Simulation summary

Compound, Space group, System, Theory, Remark, Result, experiment
PbGe3, P-4m2, -1% biaxial strain in the (110) plane, r²SCAN, -, volume 26.8 A^3/atom, -
ScAl₃C₃, P6₃/mmc, -, r²SCAN, -, lowest optical phonon frequency at Γ (imaginary shown as negative) 64.80 cm-1, -
UGe2, Cmmm, -, TASK, -, density of states within about 0.2 eV of the Fermi energy 0.963 states/eV per atom; near-E_F spin polarization 48.74 %; maximum local spin moment 2.109 Bohr magnetons, "ordered moment 1.4 μB (orthorhombic, for U, quoted from earlier experiment)"
MgIr₂Pb₂, Pmmn, -, r²SCAN, -, density of states within about 0.2 eV of the Fermi energy 0.406 states/eV per atom, -
Al4CO4, Cmc21, -, LAK, doubtful, hole effective mass m_h* harmonically averaged over directions 5.443 m₀, -
ordered Rb₂Zr₀.₅Ti₀.₅Sb₂, I222, -, r²SCAN+SOC, -, volume 42.5 A^3/atom, -
In5GaAlN7, R3m, -, r²SCAN, -, m_e* 0.13 m₀, -
Ag₃BiSe₄, C2/m, -, GGA-PBEsol, -, volume 22.2 A^3/atom, -
Ba₂SnIn, Cm, -3% uniaxial strain along [100], PET-MAD-S 1.6 (machine-learned potential), -, "strain energy 4.166 meV atom⁻¹; σ (uniaxial, tension positive) -0.979 GPa", -
Zr₃GeO₈, I4̄2m, -, rigid-ion Morse (force field), -, volume 11.1 A^3/atom, volume 10.91 Å³/atom (diffraction)
Ag3TlGa2S6, I-4, -, PET-OMAD-S (machine-learned potential), -, "elastic tensor component C44 23.72 GPa; ν_VRH 0.369; longitudinal wave speed c_L in a polycrystal 4.043 km s⁻¹; speed of sound (shear waves, polycrystal) 1.843 km s⁻¹; Debye temperature from elastic constants 220.0 K", -
Hf3Cr2C2N3, I4mm, -, PET-OMat-S (machine-learned potential), without LO-TO splitting, highest phonon wavenumber at q = 0 (without LO–TO splitting) 714 cm-1, -
HfZnBi, I4/mmm, -, r²SCAN-L, -, density of states within about 0.2 eV of the Fermi energy 0.463 states/eV per atom, -
Hf₂RhCu₃Al₂, P3m1, -, HSE, -, density of states within about 0.2 eV of the Fermi energy 0.410 states/eV per atom, -
CoPtAl₂, P2₁, +1.5% uniaxial strain along [100], optB86b-vdW, -, net spin moment 0.14 μB per atom, -
MnCu2Zn, P4/mmm, -1.5% biaxial strain in the (001) plane, GGA-PBEsol, -, out-of-plane strain ε_⊥ for the (001) orientation 2.298 %, -
VW₈, I4/mmm, -, PBEsol+DMFT, -, largest local d moment surviving at long times in the paramagnet 0.080 Bohr magnetons; maximum short-time (τ = 0) d-shell moment 1.776 Bohr magnetons; mass enhancement m*/m 1.035, -
Pb₄SnS₂Se₃, R3m, -, GGA-PBEsol, -, ΔH_f -0.52 eV atom⁻¹, -
PdSnS, Pca2₁, -, GW (G0W0@r²SCAN), -, computed bandgap 0.52 eV, -
InBNSb, P3m1, -, vdW-DF3-opt1, doubtful: it includes the strain energy of another functional's geometry, ΔH_f 0.31 eV atom⁻¹, -
Cs2CoSeSF, Cm, -1% uniaxial strain along [11-20], HSE, -, "computed E_g (direct) 2.068 eV; strain energy 0.576 meV atom⁻¹; σ (uniaxial, tension positive) -0.803 GPa", -
Co₂Ni₂Cu₃, Imm2, -, r²SCAN, -, ΔH_f 0.11 eV atom⁻¹, -
LaNiGa5, P4/mmm, -, GGA-PBEsol, -, ΔH_f -0.47 eV atom⁻¹, -
ordered Mg₀.₅Hg₀.₅GeP₂, I4̄, -2.4% uniaxial strain along [001], WC, -, m_e* 0.12 m₀, -
dicopper tin trisulfide, P3̄m1, on the lattice of Cd2SnS3, DFT-LDA, -, density of states within about 0.2 eV of the Fermi energy 0.208 states/eV per atom, -
β-quartz germanium oxide, P6₂22, -, GLLB-SC, -, m_e* 0.42 m₀, -
ordered BaSe₀.₈Te₀.₂, I4/m, -, r²SCAN, -, D_calc 4.919 g/cm^3; ⟨d_NN⟩ 3.298 Å; lattice parameter along the a axis 10.64 Å; c-axis lattice parameter 6.745 Å; mean distance d_avg of the 6 nearest atoms from the Ba site 3.367 Å, -
Mg₂GaVO₆, R3, -, SevenNet-l3i5 (machine-learned potential), without LO-TO splitting, highest phonon wavenumber at q = 0 (without LO–TO splitting) 691 cm-1, -
nickel titanium oxide, R32, -, r²SCAN, not the ground state, volume 10.0 A^3/atom, NiTiO3 (R-3): volume 10.08 Å³/atom (diffraction)
HfZrMoTiO₈, P222, "+1.6% uniaxial strain along [010], other dimensions held", PBEsol+DMFT, -, largest local d moment surviving at long times in the paramagnet 1.776 Bohr magnetons; maximum short-time (τ = 0) d-shell moment 2.134 Bohr magnetons, -
ScInAlN₃, P3m1, -, DFT-LDA, -, m_e* 0.26 m₀, -
C₁₂H₁₀Cl₂HgN₂O₄, P1̄, -1.5% biaxial strain in the (001) plane, r²SCAN+D3(BJ), doubtful, hole effective mass m_h* harmonically averaged over directions 2.097 m₀, -